Calculated properties

Formula  Space group  Theory  Result  measured
Li2CdGeS4  Pmn21  HSE06 hybrid DFT  lattice parameter a 7.779 Å; length of lattice vector b 6.856 Å; lattice parameter c 6.403 Å  a = 7.737, b = 6.85, c = 6.369 Å (296 K, diffraction, on the paper's own axes)
BaSrTi2O6  Fm-3m  B3LYP  lattice parameter a 7.950 Å  -